First-principles data

[r2SCAN] NiAlF6 (C2/m, monoclinic): magnetic moment = 0.12 μ_B/atom
[r2SCAN] LaLu3Te4F4 (Imm2, orthorhombic): hole eff. mass (directional harmonic avg.) = 0.438 m_0
[r2SCAN] Nb4InAlC2 (P-6m2): phonon-limited in-plane resistivity ρab at 300 K = 17.75 uOhm cm, e-ph resistivity at 300 K (I ∥ c) = 78.33 uOhm cm, electron-phonon coupling parameter = 0.406, electron MFP at 300 K = 6.397 nm
[r²SCAN+D3(BJ)] HgCd3S3Se (R3m, rhombohedral): calculated band gap = 0.67 eV
[PBEsol] In2Ga3N5 (I-4m2, tetragonal): calculated band gap = 0.50 eV; vs experiment: In2Ga3N5 (alloy, P63mc): band gap = 2.05 eV (film, optical transmission)
[r2SCAN] VNi2Ag (P4/mmm, tetragonal) (remark: doubtful): average Fermi velocity = 3.004 10⁵ m/s
[HSE06] Lu2ZnIn (P4/mmm, tetragonal): calculated band gap = 0.00 eV
[rev-vdW-DF2] BaSrSn2N4 (I-4, tetragonal): conduction-band effective mass = 0.25 m_0
[PBEsol] Ti7MnGe4 (C2/m, monoclinic): volume = 15.1 Å3/atom
[PET-OMat-S (machine-learned potential)] Ag2Ni3In (R-3m) (remark: without LO-TO splitting): highest-frequency Γ mode without LO–TO splitting = 316 cm-1
[MACE-MPA-0 (machine-learned potential)] strontium indate (Pnma, orthorhombic) (remark: without LO-TO splitting): highest-frequency Γ mode without LO–TO splitting = 563 cm-1
[r2SCAN] In4Al2AsSb5 (P3m1), -1% biaxial strain in the (0001) plane: strain energy = 2.126 meV per atom, average of the two in-plane principal stresses (tension taken as positive) = -1.081 GPa